At the GGA-PBE level, CaRhBe (space group Pnma) shows an E_form of -0.3 eV atom⁻¹.

According to r²SCAN+rVV10, IrTe6I3 (space group R-3c) has a volume per atom of 34 Å3/atom.

According to r²SCAN+rVV10, TaWSeS3 (space group Pm) has a magnetic moment per atom of 0.0 Bohr magnetons per atom.

According to TASK, MnAs2O5 (space group P1) has a theoretical band gap Eg of 3.5 eV.

At the GGA-PBE level, CsHgAs (space group Cmcm) shows a volume per atom of 42 Å3/atom.

When TiF3 (R-3c) is measured, the density is 2.98 g/cm³. At the r²SCAN+U level, TiF3 (space group I41/a) shows a ρ_calc of 2.31 g/cm3 and a ΔE vs. competing phases of 23 meV/atom.

According to r²SCAN+U, LiNiCrO3 (space group C2/m) has a volume per atom of 9 Å3/atom.

At the r²SCAN level, Na2TlInS4 (space group I-4) shows a magnetic moment per atom of 0.0 Bohr magnetons per atom.

At the HSE06, on r²SCAN's cells level, YZnPO (space group R-3m) shows a rate of change of the HSE06 band gap with pressure of 13.5 meV per GPa.

At the r²SCAN level, TlCo4S4 (space group Cmmm) shows a maximum local moment m_max of 1.94 μB, a μ0M of 0.14 T, an absolute DOS spin polarization at EF of 58 % and a FM stabilisation energy against the most favourable competing order of -16.8 meV per magnetic atom.

As measured, AgSbO3 (R-3) has a band gap of 2.5 eV (ilmenite, ceramic, 300 K, spectroscopic ellipsometry). As measured, AgSbO3 (Fd-3m) has an optical gap of 2.3 eV (at room temperature, by spectroscopic ellipsometry, on a polished pressed pellet). According to HSE06, ilmenite AgSbO3 (space group R-3) has a theoretical smallest direct band-gap energy Eg,dir of 1.85 eV and a theoretical band gap with SOC of 1.79 eV.

Experimentally, SnTaS2 (P63/mmc) has a volume of 20.49 Å³/atom (diffraction). At the r²SCAN level, SnTaS2 (space group P6_3/mmc) shows a volume per atom of 21 Å3/atom.

At the r²SCAN level, CaNiF6 (space group P42/m) (no spin) shows an E_form of -2.7 eV atom⁻¹.

According to r²SCAN+D3, magnesium hydroxide (space group P31m) has a theoretical band gap Eg of 5.3 eV.

At the r²SCAN+U level, K4Mn3F12 (space group P2/m) shows a ρ_calc of 3.27 g/cm3 and a ΔE vs. competing phases of -14 meV/atom.

According to GGA-PBE, Cs2KInSb2 (space group Ibam) has a ρ_calc of 4.08 g/cm3, a ΔE vs. competing phases of -50 meV/atom and a cohesive energy of the solid of 2.14 eV atom⁻¹.

At the r²SCAN level, CeNiGa (space group P-62m) shows a ρ_calc of 8.29 g/cm3, a ΔE vs. competing phases of -62 meV/atom, a cohesive energy of the solid of 4.42 eV atom⁻¹ and an electronic density of states at the Fermi level N(EF) of 0.64 per eV per atom.

According to PBE+U, Sr2MnO3Cl (space group P4/nmm) has a ρ_calc of 4.53 g/cm3 and an electronic density of states at the Fermi level N(EF) of 0.14 per eV per atom.

According to HSE06, rubidium orthovanadate (space group P2_1) has a theoretical band gap Eg of 5.6 eV.

According to HSE06, Ba4(Se2)(SeH)2F4 (space group I4/mmm) has a theoretical smallest direct band-gap energy Eg,dir of 2.57 eV.

At the r²SCAN level, LiAgB2S4 (space group F222) shows a volume per atom of 23 Å3/atom.

According to GGA-PBE, LiCrSe2 (space group P-3m1) has a volume per atom of 19 Å3/atom.

At the constrained RPA (on r²SCAN's bands without spin) level, vanadyl molybdate (space group P4/n) (bands: r2scan) shows a Hubbard parameter U of the frontier d bands in the constrained random-phase approximation of 1.7 eV, a frontier d-band interaction-to-bandwidth ratio U/W (cRPA) of 2.37 and an energy cost of moving an electron between two ions divided by the hopping broadening of its orbitals of 2.35.

At the r²SCAN+rVV10 level, Ga2SnSi2Te3 (space group R3m) shows a magnetic moment per atom of 0.0 Bohr magnetons per atom.

In experiments on ZrO2 (P21/c), the cohesive energy is 7.59 eV per atom (atomization enthalpy at 298 K, from measured heats, thermochemical cycle). In experiments on ZrO2 (phase not stated), the density is 5.68 g/cm³ (powder, 298 K). According to GGA-PBE, zirconia (space group P2_1/m) has a ρ_calc of 5.65 g/cm3, a ΔE vs. competing phases of 16 meV/atom and a cohesive energy of the solid of 7.55 eV atom⁻¹.

When CuGeO3 (Pmma) is measured, the volume is 11.98 Å³/atom (diffraction). At the r²SCAN level, copper germanate (space group P4/m) shows a volume per atom of 16 Å3/atom.

At the r²SCAN level, Lu2RuTe2 (space group I-42d) shows an E_form of -1.0 eV atom⁻¹.

According to r²SCAN, CoRhO4 (space group P2/m) has an E_form of -1.0 eV atom⁻¹.

According to r²SCAN, C40 VSi2 (space group P6222) has a maximum local moment m_max of 0.18 μB, a μ0M of 0.06 T, an absolute DOS spin polarization at EF of 16 % and a FM stabilisation energy against the most favourable competing order of 1 meV per magnetic atom.

According to r²SCAN, Sc3CoAl3Si2 (space group P-62m) has an E_form of -0.7 eV atom⁻¹.

According to vdW-DF-cx, lanthanum monobromide (space group P-3m1) has a volume per atom of 37 Å3/atom.

At the r²SCAN level, AgMnF3 (space group Pnma) shows a maximum altermagnetic spin splitting of 0.03 eV, an average altermagnetic spin splitting of 0.003 eV and an altermagnetic (AM) stabilisation energy ΔE = min(E_non-AM) − min(EAM) of 12.6 meV per magnetic atom.